Calculated properties

In experiments on Co (Fm-3m), the saturation moment per atom is 1.8 μB (fcc). We ran DFT-PBE on fcc cobalt and found that its magnetic moment per atom is 1.61 μB/atom.
In experiments on CoFe (phase not stated), the saturation moment per atom is 2.4 μB (293 K). When CoFe (Cmmm) is calculated with DFT-PBEsol, the magnetic moment per atom is 2.17 μB/atom.
When a sheet of vanadium diselenide (P-3m1) (2 layers) is calculated with DFT-r2SCAN (remark: not the ground state), the magnetic moment per atom is 0.34 μB/atom.
When a (100) film of Fe2Co5 (about 8 Å thick ({310} on the underlying cubic axes), with Ti for the outermost Fe) is calculated with DFT-r2SCAN (remark: doubtful), the magnetic moment per atom is 1.41 μB/atom.
When L12 AlCo3 is calculated with DFT-PBEsol, the magnetic moment per atom is 0.97 μB/atom.
When SnMgTiTe4 (R3m) is calculated with rev-vdW-DF2, the magnetic moment per atom is 0.05 μB/atom.
We ran DFT-PBEsol on the (100) facet of CoCu4 (C2/m) (7.3 Å film) and found that its magnetic moment per atom is 0.31 μB/atom.
We ran MS2 on Ta2CrWN4 (Pm) and found that its magnetic moment per atom is 0.22 μB/atom.
When a sheet of Mn2PAsS6 (Cm) (1 layer) is calculated with DFT (LDA), the magnetic moment per atom is 0.40 μB/atom.
We ran DFT-PBE on the (110) facet of CoNi3B2 (Fmm2) (3.6 Å film) and found that its magnetic moment per atom is 0.26 μB/atom.
We ran DFT-PBE on the (010) surface of Ir5CoAl6 (Cmmm) (19.1 Å film) and found that its magnetic moment per atom is 0.03 μB/atom.
We ran PW91 on MnZnPd2 (Pmmm) and found that its magnetic moment per atom is 1.10 μB/atom.
We ran rVV10 on a sheet of manganese phosphorus triselenide (C2/m) (1 layer) (remark: not the ground state) and found that its magnetic moment per atom is 0.98 μB/atom.
We ran PBE+D3(BJ) on a sheet of VSeTe (P-3m1) (3 layers) and found that its magnetic moment per atom is 0.31 μB/atom.
As measured, MnSi0.5Ge0.5 (alloy, B20 cubic chiral, P213) has a saturation moment per atom of 0.5 μB (high-field magnetization). When ordered MnSi0.5Ge0.5 (P21) is calculated with DFT-PBEsol, the magnetic moment per atom is 0.49 μB/atom.
When L10 CuNi (P4/mmm) is calculated with WC (remark: doubtful), the magnetic moment per atom is 0.08 μB/atom.